Computed values

| formula | space group | system | functional | remark | result | experimental value |
|---|---|---|---|---|---|---|
| HfTaO₄ | P2/m, monoclinic | - | r²SCAN+D3(BJ) | - | mean Hf–neighbor distance (6 nearest neighbors) 2.085 Å | - |
| BaPbZn₂Sb₂F₂ | P2₁/m, monoclinic | m/n superlattice, m = 2, n = 2 | vdW-DF-C09 | - | V/N 22.1 A^3/atom | - |
| Mn₂Co₄AlGe | P4/nmm, tetragonal | m/n superlattice, m = 2, n = 2 | PET-OMat-S (machine-learned potential) | - | V/N 11.6 A^3/atom | - |
| AlB2-type YB2 | P6/mmm | - | SCAN | - | density of states within about 0.4 eV of the Fermi energy 0.295 states/eV per atom | - |
| Ti₂GaZn₃ | R-3m, rhombohedral | - | r²SCAN | - | density of states within about 0.4 eV of the Fermi energy 0.456 states/eV per atom; degree of spin polarisation around EF -23.40 %; maximum atom-resolved spin moment 1.059 μ_B | - |
| Cu₃Sn | I4/mmm, tetragonal | - | GGA-PBEsol | - | V/N 13.8 A^3/atom | Cu3Sn (Cmcm): volume 14.29 Å³/atom (293 K, diffraction) |
| TlRbLi₂TeSe | Pm, monoclinic | m/n superlattice, m = 2, n = 2 | GGA-PBEsol | - | mean Te–neighbor distance (4 nearest neighbors) 2.818 Å; mean Se–neighbor distance (4 nearest neighbors) 2.597 Å | - |
| HfTiZr2S2Se6 | Pm | 1 + 1 superlattice | r²SCAN+D3(BJ) | - | mean Hf–neighbor distance (6 nearest neighbors) 2.631 Å; mean Ti–neighbor distance (6 nearest neighbors) 2.561 Å | - |
| Na₂TiCrSe₄ | P2/m, monoclinic | - | LDA | - | total magnetic moment per atom 0.49 μB per atom | - |
| ordered Mo₀.₅W₀.₅ | P4/nmm, tetragonal | m/n superlattice, m = 4, n = 4 | PET-OMAD-S (machine-learned potential) | - | shear modulus (VRH average) 105.6 GPa; Hill Young's modulus EH 281.1 GPa; Hill-averaged Poisson ratio 0.331; longitudinal acoustic velocity (polycrystalline average) 5.285 km/s; polycrystalline transverse sound velocity 2.656 km/s; elastic Debye temperature θD 355.5 K | - |
| rock-salt InSe | Fm-3m | - | MACE-MPA-0 (machine-learned potential) | - | formation enthalpy -0.45 eV per atom | InSe (phase not stated): formation enthalpy -118 kJ/mol (powder, 298.15 K, uncertainty 13 kJ/mol, auxiliary data not documented, oxygen combustion calorimetry) |
| Mg2Cd4S4TeSe | Cm | - | HSE03 | - | calculated E_gap 1.17 eV | - |
| Te₂As₂S | - | 2D sheet, two monolayers stacked with a 180° twist, tellurium above sulfur | r²SCAN+D3(BJ) | - | E_vac − E_VBM 4.92 eV | - |
| AuAg₂S₂ | I4/mmm, tetragonal | - | MS0 | - | V/N 21.1 A^3/atom | - |
| ordered Si₀.₅Ge₀.₅S₂ | Pc, monoclinic | m/n superlattice, m = 2, n = 2 | r²SCAN | - | electron effective mass 1.01 mₑ | - |
| Pb₂CdS₃ | Immm, orthorhombic | - | rev-vdW-DF2 | doubtful: it includes the strain energy of another functional's geometry | formation enthalpy -0.65 eV per atom | - |
| cubic lanthanum aluminium oxide | Pm-3m, cubic | - | TASK | - | threshold energy for strong absorption (10 per micrometer) 5.797 eV; reflectivity R(λ = 589 nm) 10.95 %; RI at 589 nm 1.989; optical constant k at λ = 589 nm 0.000; RI at 193 nm 2.580; optical constant k at λ = 193 nm 0.470 | LaAlO3 (phase not stated): refractive index 4.98 (at 299792 nm, at 1 THz) |
| EuAuAs | P63/mmc | - | SOGGA11 | - | total magnetic moment per atom 2.33 μB per atom | saturation moment per atom 2.4 μB (in a saturating field, in the basal plane, 1.7 K, magnetisation isotherm) |
| MnNi₄Cu₃ | P4/mmm, tetragonal | - | PET-OMat-S (machine-learned potential) | - | V/N 11.3 A^3/atom | - |
| V₃Mo₃Sn₂ | R32, rhombohedral | m/n superlattice, m = 1, n = 1 | PET-MAD-S 1.6 (machine-learned potential) | - | formation enthalpy -0.09 eV per atom | - |
| Sc₆Ru₄FeCo | P4/mmm, tetragonal | m/n superlattice, m = 1, n = 1 | GGA-PBEsol | - | theoretical density 7.010 g/cc; mean nearest-neighbour distance 2.714 Å; length of lattice vector a 3.149 Å; unit-cell parameter c 18.85 Å; mean Co–neighbor distance (8 nearest neighbors) 2.701 Å; mean Fe–neighbor distance (8 nearest neighbors) 2.726 Å | - |
| alpha-tungsten monocarbide | - | - | GGA-PBEsol | - | V/N 10.3 A^3/atom | volume 10.38 Å³/atom (300 K, diffraction) |
| BaPt₂Ag₂Au | Cccm, orthorhombic | - | r²SCAN+rVV10 | - | formation enthalpy -0.37 eV per atom | - |
| Fe2CoGe | F-43m | - | LDA | - | density of states within about 0.4 eV of the Fermi energy 0.799 states/eV per atom; degree of spin polarisation around EF -13.27 %; maximum atom-resolved spin moment 2.582 μ_B | - |
| LaCeCu2Si2 | P-3m1 | 1 + 1 superlattice | r²SCAN | doubtful: it includes the strain energy of another functional's geometry | formation enthalpy -0.63 eV per atom | - |
| ordered Hf₀.₅Ti₀.₅Te₂ | P2/m, monoclinic | - | r²SCAN+D3(BJ) | - | V/N 28.8 A^3/atom | - |
| AgAl₂S₃Br | Cm, monoclinic | - | AM05 | - | harmonic average of the effective mass of holes over crystal directions 1.444 mₑ | - |
| CoPd₃ | I4/mmm, tetragonal | - | r²SCAN | - | V/N 14.2 A^3/atom | - |
| ordered Fe₃Si₀.₅Ge₀.₅ | P-4m2, tetragonal | m/n superlattice, m = 2, n = 2 | PET-OMat-S (machine-learned potential) | - | formation enthalpy -0.18 eV per atom | - |
| ordered PtSn₀.₅Ge₀.₅O | Pc, monoclinic | m/n superlattice, m = 2, n = 2 | r²SCAN | - | electron effective mass 0.29 mₑ | - |
| ordered TiSe₀.₅S₀.₅ | P-6m2, hexagonal | m/n superlattice, m = 1, n = 1 | r²SCAN | - | theoretical density 5.373 g/cc; mean nearest-neighbour distance 2.516 Å; length of lattice vector a 3.341 Å; unit-cell parameter c 6.610 Å; mean Se–neighbor distance (6 nearest neighbors) 2.590 Å; mean S–neighbor distance (6 nearest neighbors) 2.491 Å | - |
| orthorhombic Ti₃Sn | - | - | WC | doubtful: it includes the strain energy of another functional's geometry | formation enthalpy -0.34 eV per atom | - |